Compound, Space group, Theory, Remark, Net moment [μB per atom], experiment
CdF2·H2O, C2, r²SCAN+rVV10, -, 0.00, -
sodium copper chloride Na4CuCl5, P3m1, r2SCAN meta-GGA, -, 0.00, -
calcium yttrium germanide Ca5YGe3, Imm2, DFT (PBEsol), -, 0.00, -
TcSc22CdSe24S24, P1, r2SCAN meta-GGA, the magnetic order is undecided, 0.04, -
TaMoGaB2, Pmmn, r2SCAN meta-GGA, -, 0.00, -
niobium bismuth oxide Nb2Bi2O, I4/mmm, r²SCAN+rVV10, -, 0.00, -
Mn2Cu3Sr3O4S3, P2, r2SCAN meta-GGA, -, 0.00, -
Hf3Pt, Pm-3n, r2SCAN meta-GGA, -, 0.00, -
CoPt, P63/mmc, r2SCAN meta-GGA, -, 1.24, CoPt (P4/mmm): saturation moment per atom = 1.2 μB (magnetization)
Na3LiBi4Se8, R-3m, r²SCAN+rVV10, -, 0.00, -
BeAl2Si2C4, P63/mmc, HSE06 hybrid DFT, -, 0.00, -
SrCa3Y2Hf8Cu3Te6, I4/mmm, r2SCAN meta-GGA, -, 0.00, -
Hf2BSb, P63/mmc, r2SCAN meta-GGA, -, 0.00, -
titanium aluminum boride Ti2AlB6, P6/mmm, r2SCAN meta-GGA, -, 0.00, -
copper vanadium oxide CuVO3, Pna21, r²SCAN+U, -, 0.00, -
Ga3Hf6Ge6SiTe2, Imm2, r²SCAN+rVV10, -, 0.00, -